BEEF-vdW run on L11 PtCo finished: volume = 14 Å³ per atom [measured: PtCo (P4/mmm): volume 13.34 Å³/atom (diffraction)]
r²SCAN+D3(BJ) run on monoclinic C28H18N2O2 in #14, at a pressure of 4.5 GPa finished: volume = 8 Å³ per atom [measured: C28H18N2O2 (P21/c) at ambient pressure: volume 9.75 Å³/atom (296 K, diffraction)]
r2SCAN run on tetragonal Ni7Ga in #139 (remark: doubtful) finished: volume = 11 Å³ per atom
r2SCAN run on Y3Co2Sn4 in P-6 finished: volume = 22 Å³ per atom
HSE12s run on CaAg6Ge2 in P4/mmm, -1% biaxial strain in the (001) plane finished: volume = 19 Å³ per atom
r2SCAN run on Zn7PbSe7Te in P3m1 finished: volume = 25 Å³ per atom
PET-OMAD-S (machine-learned potential) run on HgInAsSe in R3m finished: volume = 29 Å³ per atom
MACE-MPA-0 (machine-learned potential) run on orthorhombic LaZn2GaAl in #44 finished: volume = 20 Å³ per atom
PET-OMat-S (machine-learned potential) run on rhombohedral Mo3Cr3Ge2 in #155 finished: volume = 14 Å³ per atom
PBEsol run on orthorhombic Ni2HfSi in #51 finished: volume = 13 Å³ per atom
HSE06 run on hexagonal Mg7Pb in #187 finished: volume = 23 Å³ per atom
SevenNet-0 (machine-learned potential) run on orthorhombic Pd6AuCu2Sn3 in #47, (010)-plane biaxial strain: -2.25% finished: volume = 16 Å³ per atom
MACE-MPA-0+D3(BJ) (machine-learned potential) run on trigonal Hf2Zr2S7Se in #156, -1% [0001] uniaxial strain finished: volume = 22 Å³ per atom
r2SCAN run on tetragonal WMo4C3 in #140 finished: volume = 12 Å³ per atom
HSE06 run on SrAg2SiS3Se in P1 finished: volume = 23 Å³ per atom
EAM (force field) run on tetragonal Ti4FeAl5 in #123 (remark: doubtful: it relaxed to a cell whose proportions differ from the given one's by over 8%) finished: volume = 17 Å³ per atom
r2SCAN run on tetragonal V2Cr3 in #139 finished: volume = 12 Å³ per atom
r2SCAN run on tetragonal Sn4HgSe5 in #139 finished: volume = 26 Å³ per atom
PBEsol run on monoclinic RbCdInI4Br2 in #5, (001)-plane biaxial strain: +1.5% finished: volume = 41 Å³ per atom
r2SCAN run on CO2 in C2/m finished: volume = 10 Å³ per atom [measured: CO2 (Pa-3): volume 14.82 Å³/atom (150 K, diffraction)]
PBEsol run on tetragonal Nb4VRh5 in #123 finished: volume = 15 Å³ per atom
BEEF-vdW run on cubic Nb7Ni in #229 finished: volume = 17 Å³ per atom
r2SCAN run on CsKTeSe in P3m1 finished: volume = 45 Å³ per atom
PBEsol run on CdZn2HgS4 in I-4 finished: volume = 22 Å³ per atom